DFT results

A sheet of ScHCl (space group R-3m) (3L) was studied in HSE06+D3(BJ), where its theoretical bandgap equals 0.00 eV. A neutral Pb interstitial in CaPb4S5 (space group I4/m) (30-atom cell) was studied in N12, where its theoretical electronic gap between occupied and empty levels equals 0.346 eV. In_Si (site 5 of 5) in PtNi3Si5 (space group P3m1) (1 out of 20) was studied in r2SCAN+SOC, where its substitution energy equals 1.47 eV. ordered CaNbSn0.5Ge0.5 (space group Cmcm) was studied in PET-MAD-S 1.6 (machine-learned potential), where its mean atomic volume equals 23.6 Å^3/atom. Ir_Na (q = 0) in NaRaIrH6 (space group F-43m) (simulation box of 36 atoms) was studied in GGA-PBEsol, where its total spin moment per cell equals 1.997 Bohr magnetons and its largest local magnetic moment (spin contribution) equals 1.641 Bohr magnetons. Within r²SCAN, Co3Si (space group Cmcm) is found to have a unit-cell edge length a of 6.197 angstrom, a cell parameter along the b axis of 7.351 angstrom, a unit cell dimension c of 3.682 angstrom, a density ρ of 8.113 g/cm3, a mean nearest-neighbor separation of 2.320 angstrom and a minimum interatomic distance of 2.304 angstrom. Within r2SCAN+D3(BJ), V_Mo (q = 0) (next to 2 S and 4 Se) in Mo3ReS6Se2 (space group Pmm2) (24 atoms per supercell, pure elements as reference) is found to have an energy of formation of 5.81 eV. Within r²SCAN, N_S (next to 1 Cu and 3 In) in CuInS2 (space group R3m) (1 out of 14) is found to have a substitution energy of 1.33 eV. A sheet of NbPtS2Se2 (space group Pm) (1L) was studied in HSEsol (remark: doubtful), where its WF equals 5.15 eV. Nb2MoSi2 (space group P4/mbm) was studied in r²SCAN, where its ΔHf equals -0.60 eV/atom. Within GGA-PBEsol, V_Ag (q = 0) in AgZn4 (space group C2/m) (30-atom cell, Zn-rich growth conditions) is found to have an energy of formation of 0.52 eV. Within GGA-PBEsol, Sr5PbTe6 (space group P-31m) is found to have a harmonic average of the effective mass of holes over crystal directions of 0.558 mₑ, a Voigt–Reuss–Hill shear modulus of 19.83 GPa, a polycrystalline Young's modulus (Hill) of 50.37 GPa, a highest phonon frequency at q = 0 for the cell used in the calculation of 156.5 cm^-1, an enthalpy of mixing ΔH_mix from the P63/mmc end members SrTe and PbTe of 5.280 meV atom⁻¹ and a polycrystalline Poisson's ratio ν (Hill average) of 0.270. Within GGA-PBEsol, a (11-20)-oriented surface of ordered Mg0.25Cd0.75S0.75Se0.25 (space group P3m1) (8.3-Å-thick slab) is found to have a surface energy per unit area of 0.40 J/m^2. Within r²SCAN, SrAgGe3 (space group I4mm) is found to have a density of states within about 0.4 eV of the Fermi energy of 0.275 states/eV per atom. A (100)-oriented surface of ScGa (space group Cmcm) (7.9-Å-thick slab) was studied in DFT-LDA, where its WF equals 3.56 eV. Within HSE, a (001)-oriented surface of InAs (space group P42/mnm) (10.8-Å-thick slab) is found to have an E_vac − E_CBM of 4.33 eV. In the lab, InAs (F-43m) shows an electron affinity of 4.9 eV. Li2MgTiO4 (space group I-4m2) was studied in HSE, where its theoretical bandgap equals 3.55 eV. Ni_Ag in KNa2Ag3P2 (space group R-3m) (1 out of 12) was studied in HSE, where its theoretical widest band gap in the vicinity of the Fermi level equals 1.064 eV, its theoretical electronic gap between occupied and empty levels equals 1.064 eV, its total spin moment per cell equals 1 Bohr magnetons and its largest local magnetic moment (spin contribution) equals 0.937 Bohr magnetons. Ir_Ru in Ca2RuNiGe2 (space group P-4m2) (1 out of 4) was studied in r²SCAN, where its substitution energy equals -0.27 eV. A sheet of HfTaSe (space group P4/nmm) (3L) was studied in DFT-LDA, where its density of states within about 0.2 eV of the Fermi energy equals 0.608 states/eV per atom. Au3Cu7 (space group C2/m) was studied in PET-OMat-S (machine-learned potential), where its mean atomic volume equals 13.7 Å^3/atom. Within r²SCAN, the (010) surface of MnB4 (space group Pnnm) (16.0 Å film) is found to have a density of states within about 0.2 eV of the Fermi energy of 0.107 states/eV per atom and a largest local magnetic moment (spin contribution) of 1.832 Bohr magnetons. Within GGA-PBEsol, a (11-20)-oriented surface of ordered Cd0.5Hg0.5S (space group P3m1) (6.2-Å-thick slab) is found to have an ionization potential (IP) of 5.92 eV. A neutral Ir vacancy in IrRhCuSi (space group F-43m) (32-atom cell) was studied in r²SCAN, where its average outward displacement of the defect's nearest neighbors equals -0.120 angstrom and its maximum host-atom displacement equals 0.261 angstrom.